We ran r²SCAN on AlGa₃As₃Sb (space group Cm) (-1.6% [001] uniaxial strain) and found that its a-axis lattice constant is 13.62 Å, its cell length b is 4.115 Å, its length of lattice vector c is 6.978 Å, its D_calc is 5.028 g/cc, its mean distance to the closest neighbouring atom is 2.468 Å and its minimum first-shell coordination distance d_min of As is 2.422 Å.

When AlRuTi₂ (space group P4/mmm) is calculated with GGA-PBE, the a-axis lattice constant is 3.156 Å, the length of lattice vector c is 6.167 Å, the D_calc is 6.050 g/cc and the mean distance to the closest neighbouring atom is 2.690 Å.

We ran GGA-PBE on GeSiCSn (space group Cm) (-3% (001) biaxial strain) and found that its a-axis lattice constant is 13.11 Å, its cell length b is 3.688 Å, its length of lattice vector c is 6.572 Å, its D_calc is 5.320 g/cc, its mean distance to the closest neighbouring atom is 2.102 Å and its minimum first-shell coordination distance d_min of Si is 1.920 Å.

When SnSSe (space group C2) is calculated with r²SCAN, the a-axis lattice constant is 12.97 Å, the cell length b is 7.548 Å, the length of lattice vector c is 7.554 Å, the D_calc is 5.002 g/cc, the mean distance to the closest neighbouring atom is 2.628 Å and the lattice angle β of the conventional cell is 124.4 degrees.

When NbReS2Se2 (space group P-6m2) (+1% uniaxial strain along [1-100]) is calculated with r²SCAN+D3(BJ), the a-axis lattice constant is 3.369 Å, the length of lattice vector c is 12.28 Å, the D_calc is 6.947 g/cc, the mean distance to the closest neighbouring atom is 2.488 Å, the minimum first-shell coordination distance d_min of Re is 2.404 Å and the longest center-to-vertex distance in the Re coordination polyhedron is 2.412 Å.

When NbRuBa₂O₆ (space group P4/mmm) (+1.6% (110) biaxial strain) is calculated with GGA-PBE, the a-axis lattice constant is 4.110 Å, the length of lattice vector c is 8.225 Å, the D_calc is 6.751 g/cc, the mean distance to the closest neighbouring atom is 2.186 Å, the minimum first-shell coordination distance d_min of O is 1.991 Å and the longest center-to-vertex distance in the O coordination polyhedron is 2.122 Å.

We ran GGA-PBEsol on La2Zr2O7 (space group Fd-3m) and found that its a-axis lattice constant is 10.74 Å, its D_calc is 6.139 g/cc, its mean distance to the closest neighbouring atom is 2.159 Å, its minimum first-shell coordination distance d_min of La is 2.325 Å and its longest center-to-vertex distance in the La coordination polyhedron is 2.611 Å. Measurements on it find a = 10.786 Å (diffraction) and a density of 6 g/cm³ (pyrochlore, theoretical density from XRD lattice parameter, X-ray diffraction).

We ran GGA-PBEsol on Zr₃PbBa₂O₉ (space group P4/mmm) (at a pressure of 7.5 GPa) and found that its a-axis lattice constant is 4.111 Å, its length of lattice vector c is 12.33 Å, its D_calc is 7.170 g/cc, its mean distance to the closest neighbouring atom is 2.222 Å, its minimum first-shell coordination distance d_min of Zr is 2.033 Å and its longest center-to-vertex distance in the Zr coordination polyhedron is 2.067 Å.